Computed values

## NaAg2AlF6 in R-3, No. 148
PET-MAD-S 1.6+D3(BJ) (machine-learned potential) results
formation energy: -2.68 eV/atom

## MgLaAuGe2 in I-4m2, No. 119
r²SCAN results
density: 7.931 g/cm³
mean distance to the nearest neighbour: 2.728 Å
lattice constant a: 4.329 Å
lattice constant c: 11.30 Å
mean distance from the Au site to its 4 nearest neighbours: 2.679 Å

## CdTe in P6_3/mmc, No. 194
MS0 results
calculated band gap: 0.00 eV
experiment: CdTe (β, F-43m): band gap 1.44 eV (300 K)

## ZnMoS4 in P2/c, No. 13
r²SCAN+rVV10+SOC results
volume: 20.4 Å³/atom

## In2PbGeTe2 in Cm, No. 8, (001) in-plane biaxial strain of +3%
rVV10 results
volume: 37.7 Å³/atom

## Cs2PdS2 in Immm, No. 71
PBEsol+DMFT results
largest lasting moment of a d shell in the paramagnet: 0.021 μB
largest instantaneous moment of a d shell: 0.789 μB

## Ge2SiC in R3m, No. 160
r²SCAN results
lattice constant a: 3.580 Å
lattice constant c: 17.92 Å
density: 4.642 g/cm³
mean distance to the nearest neighbour: 2.109 Å
mean distance from Ge to its nearest neighbour: 2.077 Å

## trigonal GeSb4Te7, ε = +2.4% along [1-100], all other strain components zero
HSE results
calculated band gap: 0.50 eV
experiment: GeSb4Te7 (amorphous): optical gap 0.5 eV (film, optical transmission)

## Ti2NbRh3 in P4/mmm, No. 123
SevenNet-l3i5 (machine-learned potential) results
volume: 15.4 Å³/atom

## ZrSe2 in R-3m, No. 166, at a pressure of 3 GPa
r²SCAN+D3(BJ) results
calculated smallest direct gap: 1.198 eV
experiment: ZrSe2 (P-3m1) at ambient pressure: smallest direct gap 1.61 eV

## NaNO2 in C2, No. 5
GGA-PBEsol results
volume: 13.4 Å³/atom
experiment: NaNO2 (Imm2): volume 13.92 Å³/atom (diffraction)

## Zr2N2Se in P63/mmc
GLLB-SC results
calculated smallest direct gap: 2.519 eV